[revPBE] β-GeS2 [P21/c] (remark: it relaxed far from the starting structure): volume = 41.0 Å³ per atom [experiment: volume 25.78 Å³/atom (diffraction)]
[r2SCANh] monoclinic FeGe3K2Se8 [P21]: computed bandgap energy = 1.70 eV [experiment: band gap 1.95 eV (monoclinic)]
[RPA] L10 MnPt, single point on the r2SCAN geometry (remark: from α-Mn): ΔHf = -0.73 eV per atom
[MS2] cubic IrMnSn [F-43m]: unit-cell parameter a = 6.118 Å [experiment: a = 6.182 Å (diffraction)]